DFT results

When Mn6Pd7Ge5 (space group Imm2) is calculated with r2SCAN meta-GGA, the mass density is 8.68 g/cm^3, the ΔE vs. competing phases is 49 meV per atom, the atomisation energy per atom is 4.14 eV atom⁻¹ and the electronic density of states at the Fermi level N(E_F) is 0.30 per eV per atom. When a (331)-oriented surface of AgAlCl4 (space group Cmmm) is calculated with r2SCAN meta-GGA, the specific surface energy is 0.10 J/m². We ran HSE06 hybrid DFT on monoclinic LaTaO4 (space group P2_1/c) and found that its net magnetization is 0.00 μB/atom. We ran DFT (PBEsol) on Ti35N36 (space group P3m1) and found that its volume is 9.3 Å³ per atom. When Ba7Sr6Hg(O2)14 (space group P1) is calculated with r2SCAN meta-GGA, the mass density is 5.42 g/cm^3, the ΔE vs. competing phases is 40 meV per atom and the atomisation energy per atom is 4.43 eV atom⁻¹. We ran r²SCAN+U on Cu3Hf2Ta2O12 (space group Pn-3) and found that its highest magnetic moment on any atom is 0.70 Bohr magnetons, its μ_0M is 0.00 T and its energy of the lowest non-ferromagnetic order relative to the ferromagnetic state is -3 meV per magnetic atom. We ran r2SCAN meta-GGA on AlIr2O6 (space group C2/m) (remark: the magnetic order is undecided) and found that its highest magnetic moment on any atom is 0.26 Bohr magnetons, its μ_0M is 0.01 T, its magnitude of the spin polarization at the Fermi level is 1 % and its energy of the lowest non-ferromagnetic order relative to the ferromagnetic state is -4 meV per magnetic atom. We ran r²SCAN+rVV10 on CuZnTaTe4 (space group I222) and found that its formation energy per atom is -0.31 eV atom⁻¹. We ran r²SCAN+rVV10 on Sc4Cr5MoO24 (space group Cmm2) and found that its compression modulus is 32 GPa. We ran r2SCAN meta-GGA on the (311) surface of TaNb (space group Cmmm) and found that its specific surface energy is 2.68 J/m². We ran r2SCAN meta-GGA on a (0001)-oriented surface of Sc2ZrInP2S2 (space group R-3m) and found that its E_vac − E_F is 3.94 eV. When a (111)-oriented surface of AgCu2NbTe4 (space group P-42m) is calculated with r2SCAN meta-GGA (remark: may be polar), the specific surface energy is 0.53 J/m². We ran r²SCAN+rVV10 on a (10-1)-oriented surface of BaSrIr (space group P2_1/m) and found that its specific surface energy is 0.40 J/m². When ScTi3Sn7SbO16 (space group C2/m) is calculated with DFT (PBEsol), the volume is 15.3 Å³ per atom. We ran r2SCAN meta-GGA on TiNi (space group Imma) and found that its volume is 13.7 Å³ per atom. In the lab, TiNi (P21/m) shows a volume of 13.70 Å³/atom (diffraction). We ran HSE06 hybrid DFT on Ba3In(BO3)3 (space group R-3) and found that its net magnetization is 0.00 μB/atom. When Al2VTe4 (space group P-3m1) is calculated with r²SCAN+rVV10, the mass density is 4.88 g/cm^3, the ΔE vs. competing phases is 1 meV per atom and the atomisation energy per atom is 3.76 eV atom⁻¹. We ran HSE06 hybrid DFT on Cd23PtSe24 (space group Cm) and found that its net magnetization is 0.00 μB/atom. We ran r2SCAN meta-GGA on PaPt (space group Pm-3m) and found that its volume is 21.4 Å³ per atom. When Ti3Nb2O10 (space group P42/mnm) is calculated with r²SCAN+U, the compression modulus is 202 GPa. We ran r²SCAN+rVV10 on BaLa4Y3Sb3Te5 (space group P4/mmm) and found that its mass density is 6.12 g/cm^3, its ΔE vs. competing phases is 83 meV per atom, its atomisation energy per atom is 4.96 eV atom⁻¹ and its electronic density of states at the Fermi level N(E_F) is 0.38 per eV per atom. We ran r²SCAN (on a learned potential's structures, which DFT didn't relax again where its forces were small, with any size correction from that potential's own relaxations) on Ba4Al6O13 (space group I-43m) (ion: O, by: vacancy, directions: 1) and found that its O vacancy migration barrier along the lowest-energy path is 3.82 eV. We ran r²SCAN+rVV10 on TiZnAl17As19 (space group P1) and found that its volume is 22.8 Å³ per atom. When a (103)-oriented surface of BaLaPd4GeSi3 (space group P2_1/m) is calculated with DFT (PBEsol), the E_vac − E_F is 3.53 eV.